When In2AlPAs2 (#156) is calculated with TPSSh, the calculated maximum gap around the Fermi energy is 1.123 eV and the calculated energy of the lowest unoccupied state relative to the highest occupied state is 1.123 eV.

We ran HSE06 hybrid DFT on a substitutional As impurity at the Se site (next to 1 Cu) in SrYCuSe3 (#11) (1 in 12) and found that its calculated maximum gap around the Fermi energy is 1.358 eV and its calculated energy of the lowest unoccupied state relative to the highest occupied state is 0.000 eV.

We ran r2SCAN meta-GGA on a substitutional P impurity at the O site (6-fold site) in Sr6ZrO8 (#225) (12.5% P) and found that its calculated maximum gap around the Fermi energy is 2.915 eV and its calculated energy of the lowest unoccupied state relative to the highest occupied state is 0.000 eV.

When a substitutional Hg impurity at the Al site (site 2 of 4) in GaAl7P8 (#111) (1 in 14) is calculated with mTASK, the calculated maximum gap around the Fermi energy is 2.374 eV and the calculated energy of the lowest unoccupied state relative to the highest occupied state is 0.000 eV.

We ran HSE06 hybrid DFT on a substitutional B impurity at the Si site in K3SiTe3 (#12) (1 in 4) and found that its calculated maximum gap around the Fermi energy is 1.345 eV, its calculated energy of the lowest unoccupied state relative to the highest occupied state is 1.135 eV, its net magnetic moment of the simulation cell (spin only) is 1 Bohr magnetons and its highest spin magnetic moment among all atomic sites is 0.173 Bohr magnetons.

When undoped MgSiAs2 (I-42d) is measured, the optical gap is 1.83 eV (at an unstated temperature). When a substitutional Hf impurity at the Mg site in chalcopyrite MgSiAs2 (#122) (1 in 10) is calculated with HSEsol, the calculated maximum gap around the Fermi energy is 1.135 eV, the calculated energy of the lowest unoccupied state relative to the highest occupied state is 0.225 eV, the net magnetic moment of the simulation cell (spin only) is 2 Bohr magnetons and the highest spin magnetic moment among all atomic sites is 0.696 Bohr magnetons.

In the lab, undoped GaSe (R3m) shows a band gap of 2.0 eV. We ran DFT-LDA on Cr substituting for Ga (site 1 of 2) in gamma-GaSe (R3m) (1 in 14) (remark: doubtful) and found that its calculated maximum gap around the Fermi energy is 0.200 eV.

We ran DD-r²SCANH on a substitutional Cl impurity at the Se site in NbSeI3 (#15) (1 in 8) (remark: doubtful: a hybrid seldom loses a moment, so this one has probably kept a false state from its start) and found that its calculated maximum gap around the Fermi energy is 0.938 eV, its calculated energy of the lowest unoccupied state relative to the highest occupied state is 0.000 eV, its net magnetic moment of the simulation cell (spin only) is 0.002 Bohr magnetons and its highest spin magnetic moment among all atomic sites is 0.015 Bohr magnetons.

When a neutral P vacancy (site 2 of 3) in Ga2Al2NP3 (P1) (32-atom cell) is calculated with HSE06 hybrid DFT (remark: doubtful: the moment doesn't fit the electron count, so bands are partly filled on this k-mesh), the calculated maximum gap around the Fermi energy is 0.977 eV, the calculated energy of the lowest unoccupied state relative to the highest occupied state is 0.000 eV, the net magnetic moment of the simulation cell (spin only) is 0.750 Bohr magnetons and the highest spin magnetic moment among all atomic sites is 0.096 Bohr magnetons.

Measurements on undoped CuAlSe2 (chalcopyrite, I-42d) find a band gap of 2.7 eV (298 K). We ran PBEsol+D3(BJ) on a substitutional Sn impurity at the Cu site in chalcopyrite CuAlSe2 (1 in 10) and found that its calculated maximum gap around the Fermi energy is 1.203 eV and its calculated energy of the lowest unoccupied state relative to the highest occupied state is 0.000 eV.

We ran HISS on Cs2Li2HfSe4 (#21) and found that its calculated maximum gap around the Fermi energy is 3.961 eV and its calculated energy of the lowest unoccupied state relative to the highest occupied state is 3.961 eV.

We ran MS0 on a substitutional Sb impurity at the Se site (6-fold site) in Cs2Se2O5 (#1) (1 in 6) and found that its calculated maximum gap around the Fermi energy is 2.137 eV and its calculated energy of the lowest unoccupied state relative to the highest occupied state is 1.217 eV.

In the lab, YVO4 (I41/amd) shows a band gap of 3.7 eV (host lattice of activated phosphor). We ran optB88-vdW on scheelite-type YVO4 and found that its calculated maximum gap around the Fermi energy is 2.763 eV and its calculated energy of the lowest unoccupied state relative to the highest occupied state is 2.763 eV.

When Li2PdTeO6 (#146) is calculated with AK13, the calculated maximum gap around the Fermi energy is 2.365 eV and the calculated energy of the lowest unoccupied state relative to the highest occupied state is 2.365 eV.

Measurements on undoped WO3 (phase not stated) find a band gap of 2.7 eV (indirect, approximate). We ran HSE06 hybrid DFT on a substitutional Lu impurity at the W site in tetragonal WO3 (#130) (1 in 8) (remark: doubtful: the moment doesn't fit the electron count, so bands are partly filled on this k-mesh) and found that its calculated maximum gap around the Fermi energy is 0.841 eV, its calculated energy of the lowest unoccupied state relative to the highest occupied state is 0.000 eV, its net magnetic moment of the simulation cell (spin only) is 1.5 Bohr magnetons and its highest spin magnetic moment among all atomic sites is 1.215 Bohr magnetons.

When a substitutional N impurity at the O site (site 5 of 5) in Ba2NiTe4O10Cl2 (#2) (1 in 20) is calculated with DFT (PBEsol) (remark: doubtful: the cell isn't fully relaxed), the calculated maximum gap around the Fermi energy is 0.708 eV and the calculated energy of the lowest unoccupied state relative to the highest occupied state is 0.335 eV.